compound  space group  system  functional  remark  result  experimental value
antiperovskite Ca3SnO  Pm-3m  -  CHGNet 0.3.0 (machine-learned potential)  -  volume 23.0 Å³ per atom  volume 22.59 Å³/atom (diffraction)
Ca1 S2 Sn1  P4/mmm  -  SCAN0  -  volume 23.8 Å³ per atom  -
Cd1 N6  C2  [100] axis strained uniaxially by -1.2%  r2SCAN meta-GGA  without LO-TO splitting  highest zone-center phonon 2188 cm⁻¹  -
Mg7Zn  Fm-3m  -  DFT (PBEsol)  -  bulk modulus 39 GPa  -
alpha-MoB  -  biaxially strained by +1.6% in the (100) plane  r2SCAN meta-GGA  -  lattice constant c 17.24 Å; density 8.429 g/cm³; mean distance to the nearest neighbour 2.099 Å; shortest distance from Mo to its first shell of neighbours 2.322 Å; longest distance from Mo to its first shell of neighbours 2.557 Å; strain normal to the (100) plane -1.001 %  unstrained MoB (α, I41/amd): density 8.65 g/cm³; unstrained MoB (α, MoB type, I41/amd): a = 3.11, c = 16.97 Å
BaSr2In  I4/mmm  -  PET-OMat-S (machine-learned potential)  without LO-TO splitting  highest zone-center phonon 102 cm⁻¹  -
Ga1 Ir1 Rh1 Zn1  F-43m  biaxially strained by +1.5% in the (110) plane  MACE-MPA-0 (machine-learned potential)  -  energy relative to the unstrained cell 6.005 meV/atom; mean in-plane stress, positive in tension 4.420 GPa  -
Ti3SiC  Pm-3m  on the lattice of Ti3GaC  r2SCAN meta-GGA  -  lowest optical phonon at the zone centre (negative if imaginary) 90.42 cm⁻¹  -
Ag1 F1  P63/mmc  biaxially strained by +1.2% in the (0001) plane  r2SCAN meta-GGA  -  strain normal to the (0001) plane -1.288 %  -
Cs2CaI2Cl2  I4/mmm  -  DFT (PBEsol)  -  calculated band gap 4.06 eV  -
monoclinic Cu2SiS3  Cc  +3.6% shear strain between [010] and [100]  DFT (PBEsol)  without LO-TO splitting  highest zone-center phonon 544 cm⁻¹  -
Mo1 N2  P-6m2  under 2.5 GPa pressure  DFT (PBEsol)  without LO-TO splitting  highest zone-center phonon 1115 cm⁻¹  -
Cu1 Pd2 V1  I-4m2  -  AM05  -  formation energy -0.16 eV per atom  -
Ag1 Al3 Zr4  Pmmm  -  TPSS  -  density of states within about 0.2 eV of the Fermi level 0.792 states/eV per atom  -
Al1 B1 In2 Sb4  Amm2  -  PET-OMAD-S (machine-learned potential)  without LO-TO splitting  highest zone-center phonon 471 cm⁻¹  -
C1 Nb1 Si1  P4/nmm  -  HSE06 hybrid DFT  -  calculated band gap 0.00 eV  -